Simulation summary

r²SCAN+U run on CaMnSiO4(OH) (P212121) finished: shear modulus = 62.0 GPa, Young's modulus = 158 GPa, Poisson ratio = 0.27, density = 3.67 g/cm³, hydrostatic bulk modulus = 113 GPa, universal anisotropy index = 0.20; vs observed: density 3.68 g/cm³ (mozartite, calculated from unit cell, X-ray density)
r²SCAN+rVV10 run on Ge2 S6 Sn1 (C2/c) finished: shear modulus = 15.9 GPa, Young's modulus = 39.6 GPa, Poisson ratio = 0.24, density = 3.46 g/cm³, hydrostatic bulk modulus = 25.0 GPa, universal anisotropy index = 2.0
DFT (r2SCAN) run on Pd4 Sr3 Zn2 (C2/m) finished: shear modulus = 24.3 GPa, Young's modulus = 64.4 GPa, Poisson ratio = 0.32, density = 6.57 g/cm³, hydrostatic bulk modulus = 59.6 GPa, universal anisotropy index = 0.53
DFT (r2SCAN) run on ordered Ga₀.₃₇₅Al₀.₆₂₅ (Cmmm) finished: shear modulus = 16.0 GPa, Young's modulus = 45.1 GPa, Poisson ratio = 0.40, density = 4.37 g/cm³, hydrostatic bulk modulus = 78.2 GPa, universal anisotropy index = 0.80
DFT (r2SCAN) run on Gd1 Mn1 Si1 (P4/nmm) finished: shear modulus = 59.6 GPa, Young's modulus = 143 GPa, Poisson ratio = 0.20, density = 6.74 g/cm³, hydrostatic bulk modulus = 79.5 GPa, universal anisotropy index = 0.12
DFT (r2SCAN) run on CuMgGeO4 (Imma) finished: shear modulus = 66.9 GPa, Young's modulus = 177 GPa, Poisson ratio = 0.33, density = 5.12 g/cm³, hydrostatic bulk modulus = 169 GPa, universal anisotropy index = 1.7
r²SCAN+rVV10 run on Al2(SO4)(OH)3Cl·6H2O (C2/c) finished: shear modulus = 19.2 GPa, Young's modulus = 50.6 GPa, Poisson ratio = 0.32, density = 2.02 g/cm³, hydrostatic bulk modulus = 44.8 GPa, universal anisotropy index = 1.2
DFT (r2SCAN) run on trigonal BaSi₂ finished: shear modulus = 41.9 GPa, Young's modulus = 100 GPa, Poisson ratio = 0.20, density = 4.20 g/cm³, hydrostatic bulk modulus = 53.8 GPa, universal anisotropy index = 1.1; vs observed: density 4.26 g/cm³ (high-pressure form, EuGe2 type); BaSi2 (Pnma): bulk modulus 27.94 GPa (powder, high-pressure X-ray diffraction)